Simulation summary

Within SevenNet-l3i5 (machine-learned potential), Sm2O2Se (space group P-3m1) is found to have an average volume per atom of 18.9 Å³ per atom. Experiment gives it a volume of 18.36 Å³/atom (diffraction).

Y3GaSe2 (space group #71) (at 3 GPa) was studied in PET-MAD-S 1.6 (machine-learned potential), where its average volume per atom equals 24.0 Å³ per atom.